Simulation summary

| crystal | space group | case | functional | calculated band gap [eV] | measured |
|---|---|---|---|---|---|
| tetragonal PtRh₂Pd | I4̄m2 | - | HSEsol | 0.00 | - |
| monoclinic SnGe₂S₆ | C2/c | in the SnGe₂Se₆ lattice | HSE06 | 2.65 | - |
| trigonal Lu₃N₂ | P3̄m1 | - | PBEsol | 0.00 | - |
| monoclinic Mg₂Ca₂Sr₂SbAsP₂ | Cm | - | HSE06 | 1.53 | - |
| In5Ga2As3Bi4 | R3m | - | AM05 | 0.00 | - |
| BaIn2Sb | P4mm | - | HISS | 0.00 | - |
| rhombohedral ordered In₀.₅Ga₀.₅N | R3m | - | optB88-vdW | 0.00 | In0.5Ga0.5N (alloy, wurtzite, P63mc): band gap 1.75 eV (film, 295 K, optical absorption) |
| tetragonal SnNbTi₂ | P4/mmm | - | r2SCAN | 0.00 | - |
| CaZn2Ga2 | Fmmm | - | r2SCAN | 0.00 | - |
| rhombohedral GaHf₂C | R3̄m | - | HISS | 0.00 | - |
| monoclinic Al₃BN₂As₂ | Cm | - | PBEsol | 0.00 | - |
| monoclinic Be₂Rb₂BrCl₅ | Cm | - | evGW@r2SCAN | 8.47 | - |
| hexagonal PtMg₃Si₃Ge₂ | P6̄2m | - | HSE06 | 0.00 | - |
| tetragonal Al₃Fe₂Ca | P4/mmm | [110], [001] shear strain component = +2.25% | MS2 | 0.00 | - |
| InS | Pnnm | -0.5% biaxial strain in the (100) plane | RS-DDH | 2.24 | unstrained InS (Pnnm): band gap 1.9 eV (single crystal, 300 K, optical measurements) |
| cubic SnCuCoTi | F4̄3m | - | HSE06 | 0.32 | - |
| monoclinic ordered LaSn₀.₅Ge₀.₅ | Pm | - | HSE06 | 0.00 | - |
| tetragonal SnAlAuS₄ | I4̄ | - | HISS | 2.71 | - |
| orthorhombic Zn₂Cd₂S₃Se | Cmm2 | - | HSE06 | 2.23 | - |
| orthorhombic GeSi₅ | Imm2 | under uniaxial strain of +1% in the [001] direction | HSE06 | 1.05 | - |
| orthorhombic AlBNP | Pmm2 | +2.4% axial strain along [001] at fixed cross-section | LDA | 0.00 | - |
| rhombohedral SrCaICl₃ | R3m | - | LDA | 3.99 | - |
| cubic CuCo₄Zr | F4̄3m | - | r2SCAN | 0.00 | - |
| triclinic SbP₃O₄F₄ | P1 | - | DD-PBE0+SOC | 5.65 | - |
| rhombohedral AlGa₃InSb₅ | R3m | (0001) biaxial strain, ε = +2% | HISS | 0.64 | - |
| monoclinic GaYN₂ | P2/m | in the ScGaN₂ lattice | HSE06 | 2.11 | - |
| tetragonal PdNb₆W | I4/mmm | - | AM05 | 0.00 | - |
| rock-salt barium telluride | - | - | RS-DDH | 2.56 | - |
| rhombohedral NaLaO₂ | R3̄m | in the LaCuO₂ lattice | DD-r2SCANH | 3.83 | - |
| trigonal SnB₂O₃H₂ | P31m | - | r2SCAN | 3.01 | - |
| tetragonal AgPtMg₂ | P4/mmm | - | HISS+SOC | 0.00 | - |
| CsCl-type cesium iodide | Pm3̄m | - | PBEsol | 3.82 | band gap 6.4 eV (B2 (CsCl type), at zero pressure) |